Computed values

monoclinic AlLiH4 (P2_1/c, no. 14) / r2SCAN / atomic volume 8 Å³ per atom
orthorhombic SiOS (Cmc2_1, no. 36) / derived from perturbation theory for the dielectric response (r2SCAN) / in-plane birefringence 0.368
tetragonal In2Mg3Li (P4/mmm, no. 123) / r2SCAN / total magnetic moment per atom 0.0 Bohr magnetons per atom
trigonal BiSCl (P3m1, no. 156) / r2SCAN+rVV10 / enthalpy of formation -0.8 eV per atom; vs lab value: BiSCl (Pnma): formation enthalpy -208 kJ/mol (give or take 0.023, at 298 K, from decomposition pressures)
monoclinic TaUFrO6 (P2/c, no. 13), without spin polarization / r2SCAN / density 7.73 g/cm^3
cubic ThPo (Pm-3m, no. 221) / linear response in PBEsol / electron-phonon coupling constant λ 0.11
Li4TiCuP3 (Imm2) / r2SCAN+rVV10 / atomic volume 16 Å³ per atom
OsBe2 (Fd-3m) / linear response in PBEsol / electron-phonon coupling constant λ 0.52
tetragonal In2Mg2Sr (I4/mmm, no. 139) / phonons alone in r2SCAN, at 300 K / electron MFP at room temperature from r²SCAN 8.7 nm
LuPaO4 (P4/mmm), temperature: 300 / r2SCAN / four-phonon scattering fraction for heat-carrying modes at room temperature from the Boltzmann transport equation with r2SCAN 4 % / Λ50 at room temperature (phonon BTE, r2SCAN) 8.6 nm
monoclinic CsAsO2 (Cc, no. 9) / r2SCAN+rVV10 / density 4.55 g/cm^3 / E_hull (compound itself excluded from the hull) 12 meV per atom / cohesive energy Ec 4.04 eV per atom
tetragonal Be2Nb2Ge (P4/mbm, no. 127) / r2SCAN / atomic volume 13 Å³ per atom